Calculated properties

We ran r²SCAN+U on Cu2Zn3O5 (space group I-4m2) and found that its density is 5.85 g/cm³ and its energy above competing phases is 45 meV/atom.

When ZnGa2O4 (space group R-3) is calculated with r2SCAN meta-GGA, the shear modulus is 35 GPa and the Young's modulus is 96 GPa. As measured, ZnGa2O4 (Fd-3m) has a Young's modulus of 227 GPa (polycrystal).

When SrCu$_4$O$_8$ (space group P4/m, tetragonal) (temperature: 300) is calculated with Boltzmann equation in PET-MAD, on a structure that the potential relaxed and DFT didn't, the mean lattice thermal conductivity at 300 K by the Boltzmann equation in a learned potential is 4.44 W/(m K), the lattice thermal conductivity in its best direction at 300 K by the Boltzmann equation in a learned potential is 12.09 W/(m K), the lattice thermal conductivity in its worst direction at 300 K by the Boltzmann equation in a learned potential is 0.61 W/(m K), the ratio of the best direction's lattice thermal conductivity to the worst's at 300 K by the Boltzmann equation in a learned potential is 19.70, the mean lattice thermal conductivity with one isotope of each element at 300 K by the Boltzmann equation in a learned potential is 4.52 W/(m K) and the mean width of the phonons, as a share of their frequency, at 300 K by the Boltzmann equation in a learned potential is 5.70 %.

We ran HSE06 hybrid DFT on TiPtPb (space group F-43m) and found that its calculated band gap is 1.1 eV.

When NaBiSe$_2$ (space group I4$_1$/amd, tetragonal) is calculated with r²SCAN+rVV10, the formation energy is -0.8 eV per atom.

We ran r²SCAN+rVV10 on Cd4InGaAs2S4 (space group Cm) and found that its bulk modulus is 63 GPa.

We ran HSE06 with independent particles, at long wavelengths on NaNiF$_5$ (space group P2$_1$2$_1$2$_1$, orthorhombic) (wavelength: 193) and found that its long-wave refractive index by independent particles on HSE06's bands is 1.74 and its long-wave birefringence by independent particles on HSE06's bands is 0.014.

We ran HSEsol on KCuSn$_2$Te$_3$ (space group P6$_3$mc, hexagonal) and found that its net magnetic moment is 0.0 μB per atom.

We ran r2SCAN meta-GGA on Fe6Co2Sn (space group R-3) and found that its net magnetic moment is 2.2 μB per atom.

When ZnTa$_2$O$_6$ (space group Pbcn, orthorhombic) is calculated with r2SCAN meta-GGA, the bulk modulus is 182 GPa.

When Ag$_3$Ge (space group Pmmn, orthorhombic) is calculated with r2SCAN meta-GGA, the formation energy is 0.1 eV per atom.

When BeTe (space group F$\bar{4}$3m, cubic) is calculated with r2SCAN meta-GGA, the electronic permittivity by r2SCAN is 6.88. Experiment gives BeTe (F-43m) an electronic permittivity of 6.9.

When an eta-AuSn$_4$(010) slab (space group Ccce, orthorhombic) is calculated with r2SCAN meta-GGA, the work function is 4.0 eV.

We ran r²SCAN+rVV10 on CaCdSi (space group F-43m) and found that its shear modulus is 33 GPa and its Young's modulus is 82 GPa.

When CuAu$_2$TaTe$_4$ (space group P$\bar{4}$2c, tetragonal) is calculated with r2SCAN meta-GGA, the formation energy is -0.3 eV per atom.

We ran r²SCAN+rVV10 on (OF$_2$)(CF$_4$) (space group Cm, monoclinic) and found that its bulk modulus is 9 GPa.

When Tm3As2S3 (space group I4/mmm) (wavelength: 1064, thickness: 10) is calculated with r2SCAN meta-GGA, the yellowness b* is 15, the chroma C* is 19, the share of sunlight that a flat surface absorbs is 48 %, the transmittance of daylight through a film 10 nm thick is 71 %, the width of the hyperbolic range of photon energy is 1.64 eV and the contrast of the reflectance between polarisations at 1064 nm is 66 points.

We ran PBEsol, with the gap widened to HSE06's on 2H-GeSi (carriers: holes) and found that its electronic permittivity with the gap widened to HSE06's is 13.1 and its static permittivity with the gap widened to HSE06's is 13.1.

When Al$_3$Ti$_4$Ta$_2$NbO$_{20}$ (space group Cm, monoclinic) is calculated with r2SCAN meta-GGA, the formation energy is -3.2 eV per atom.

We ran r2SCAN meta-GGA on Ru$_2$BeSi (space group Fm$\bar{3}$m, cubic) and found that its volume is 12 Å³ per atom.

When Mg$_{13}$GeO$_{12}$ (space group P4/nmm, tetragonal) is calculated with r²SCAN, for the best-conducting or the mean polarisation, the energy of the lowest plasmon for the best-conducting or the mean polarisation is 1.93 eV.

We ran r²SCAN+U on CsTaW$_6$SbO$_{24}$(NO$_2$) (space group R3, rhombohedral) and found that its volume is 15 Å³ per atom.

When Tc$_2$OsC (space group P$\bar{6}$m2, hexagonal) is calculated with r2SCAN meta-GGA, the net magnetic moment is 0.0 μB per atom.

When Na$_3$Sc$_2$Se$_3$ (space group R$\bar{3}$m, rhombohedral) is calculated with r2SCAN meta-GGA, the volume is 27 Å³ per atom.

We ran r²SCAN+rVV10 on the (100) surface of LuScBr4Cl2 (space group C2/m) and found that its surface energy is 0.1 J/m².

We ran AMSET without the carriers' screening of phonons (r²SCAN's bands fitted to HSE06's, with spin-orbit coupling) on NaAgSbAs (space group Pna21) (temperature: 900, bands: hse06, carriers: electrons, doping: 19) and found that its rate at which polar phonons scatter electrons in the pure crystal at 900 K is 90.1 per ps and its Seebeck coefficient with 10¹⁹ electrons per cm³ at 900 K by AMSET is -442 μV/K.

When LiNiCr(PO$_4$)$_2$ (space group Cm, monoclinic) (temperature: 300) is calculated with r²SCAN+U, the share of the heat-carrying phonons' scattering that is by four-phonon collisions at 300 K by the Boltzmann equation in r2SCAN+U is 5.9 % and the free path beyond which half of the heat is carried at 300 K by the Boltzmann equation in r2SCAN+U is 42.2 nm.

When Ba$_2$CuAu (space group P6$_3$/mmc, hexagonal) is calculated with r2SCAN meta-GGA, the formation energy is -0.4 eV per atom.

When InGaTeO$_6$ (space group P321, trigonal) is calculated with HSE06 hybrid DFT, the formation energy is -1.5 eV per atom.

We ran r2SCAN meta-GGA on V$_2$Fe$_4$GeSi (space group R$\bar{3}$m, rhombohedral) and found that its bulk modulus is 192 GPa.

We ran a thermal average over PBEsol's bands (fitted to HSE06's) on Be$_3$P$_2$ (space group P2$_1$3, cubic) (carriers: electrons) and found that its electrons' conductivity mass on HSE06's bands is 0.706 mₑ.

We ran HSE06 hybrid DFT on K$_2$ZnSiS$_4$ (space group Fddd, orthorhombic) and found that its volume is 28 Å³ per atom.